crystal & space group & system & method & remark & result & experimental value \\
\hline
InCuTe$_2$ & I-42d & - & DFT (r2SCAN) & - & mean atomic volume 30.3 Å³/atom & volume = 29.33 Å³/atom (diffraction) \\
Co$_6$WNb & P-6m2 & spin polarisation off & DFT-PBEsol & doubtful: it includes the strain energy of another functional's geometry & total energy with respect to the ferromagnetically initialised solution -2.35 meV per Co atom & - \\
trigonal HfMoSe₃Te & P3m1, trigonal & - & optB88-vdW & - & formation energy per atom -0.73 eV/atom & - \\
Ir$_3$Fe$_3$AsP$_2$ & Pm & - & MACE-MPA-0 (machine-learned potential) & without LO-TO splitting & highest Γ-point phonon frequency 376 cm-1 & - \\
Ti2Ga2SnGe & P4mm & -0.5% uniaxial strain along [110] & DFT (LDA) & - & density of states within about 0.2 eV of the Fermi energy 0.644 states/eV per atom & - \\
BiSbSeTe2 & - & sheet & MACE-MPA-0 (machine-learned potential) & - & formation energy per atom -0.27 eV/atom & - \\
TiSnPb$_2$O$_6$ & Pmm2 & (001)-plane biaxial strain: +0.8% & DFT-PBE & - & maximum distance from Ti to its first-shell neighbors 1.733 Å; out-of-plane strain ε$_⊥$ for the (001) orientation -1.772 % & - \\
TeSe & C2 & - & DFT-PBEsol & - & mean atomic volume 27.7 Å³/atom & - \\
NbTaMgO$_6$ & P-42$_1$m & - & DFT-PBEsol & - & lowest zone-center optical phonon frequency (negative if imaginary) -51.71 cm-1; one-third of the trace of the high-frequency dielectric tensor 5.544; static refractive index n(0) averaged over directions 2.355; optical anisotropy Δn (n$_e$ − n$_o$) 0.099 & - \\
AlInO$_3$ & Pm-3m & lattice parameters set to YAlO$_3$ values & WC & - & density of states within about 0.2 eV of the Fermi energy 0.235 states/eV per atom & - \\
In$_5$N$_2$P$_2$As & I-4m2 & (001)-plane biaxial strain: +1% & DFT-PBEsol & - & out-of-plane strain ε$_⊥$ for the (001) orientation -1.291 % & - \\
Co & Fm-3m & no spin & DFT-PBE & doubtful: it includes the strain energy of another functional's geometry & total energy with respect to the ferromagnetically initialised solution 182.2 meV per Co atom & - \\
Ge$_3$SiO$_8$ & Cmmm & lattice parameters set to Sn$_3$SiO$_8$ values & DFT-PBEsol & - & mean distance to the closest neighbouring atom 1.952 Å; ⟨d⟩ from the Ge site to its 6 NNs 2.023 Å & - \\
VTaS$_5$ & I4mm & under 2 GPa pressure & DFT (r2SCAN) & - & density of states within about 0.2 eV of the Fermi energy 0.536 states/eV per atom & - \\
FePtPdNi & Cmmm & - & DFT-PBE & - & mean atomic volume 13.7 Å³/atom & - \\
BiTaAl$_2$O$_8$ & P2 & - & DFT-PBE & - & formation energy per atom -2.21 eV/atom & - \\
NbTaLu$_2$O$_8$ & P2 & - & DFT (LDA) & doubtful: it includes the strain energy of another functional's geometry & formation energy per atom -3.53 eV/atom & - \\
Zn$_3$LiSbO$_6$ & R-3c & - & DFT-PBEsol & - & mean atomic volume 11.6 Å³/atom & - \\
VZrH$_4$ & R-3m & - & DFT-PBE & - & formation energy per atom -0.32 eV/atom & - \\
Hg$_2$Pb$_3$S$_5$ & C2/m & - & WC & - & calculated band gap E$_g$ 0.18 eV & - \\
Pt$_3$Cs$_2$S$_2$Se$_2$ & Fmm2 & (001)-plane biaxial strain: -2% & DFT-PBEsol & - & mean atomic volume 27.1 Å³/atom & - \\
Ba2FeNbO6 & P4/mmm & at 7.5 GPa & DFT (r2SCAN) & - & density of states within about 0.2 eV of the Fermi energy 0.134 states/eV per atom; spin polarization near the Fermi level -46.48 %; highest spin magnetic moment among all atomic sites 3.790 Bohr magnetons & - \\
Cd$_3$Mg$_5$S$_8$ & P222 & - & DFT-PBEsol & - & m$_h$* (harmonic average over directions) 0.530 m₀; total energy with respect to the P-4-ordered phase 0.412 meV/atom & - \\
Ba3HfTi2O9 & Amm2 & - & MACE-MPA-0+D3(BJ) (machine-learned potential) & - & lowest zone-center optical phonon frequency (negative if imaginary) 82.71 cm-1 & - \\
Zn$_3$O$_4$ & Fd-3m & - & DFT (r2SCAN) & - & calculated band gap E$_g$ 0.00 eV & - \\
Cr$_4$MgO$_7$ & C2/c & - & DFT (r2SCAN) & - & net magnetic moment μ 1.00 μB per atom & - \\
Ga$_2$YN$_3$ & P-3m1 & lattice parameters set to YSc$_2$N$_3$ values & DFT-PBE & - & m$_h$* (harmonic average over directions) 0.657 m₀ & - \\
NbMoN$_2$ & P-6m2 & -0.8% strain applied along the [0001] axis & DFT-PBE & - & density of states within about 0.2 eV of the Fermi energy 0.456 states/eV per atom; Fermi velocity averaged over the Fermi surface 3.948 10⁵ m/s; E(ε) − E(0) 1.133 meV/atom; uniaxial normal stress (compression negative) -4.220 GPa & - \\
zinc-blende InP & F-43m & (001)-plane biaxial strain: +2% & SCAN & without LO-TO splitting & highest Γ-point phonon frequency 286 cm-1 & unstrained InP (zinc blende (B3), F-43m): highest zone-centre phonon = 306.9 cm⁻¹ (confocal micro-Raman) \\
InAg$_2$Tm & Fm-3m & - & DFT-PBEsol & - & elastic-constant Debye temperature T$_D$ 174.4 K & - \\
MoW$_2$O$_9$ & Cmmm & (001)-plane biaxial strain: -1% & DFT-PBE & - & mean atomic volume 15.1 Å³/atom & - \\
CaSrBi & Imm2 & - & DFT-PBEsol & - & density 5.311 g cm⁻³; mean distance to the closest neighbouring atom 3.308 Å; length of lattice vector a 4.899 Å; lattice constant b 4.945 Å; c 17.38 Å; mean first-shell distance ⟨R⟩ for the Ca site 3.462 Å & - \\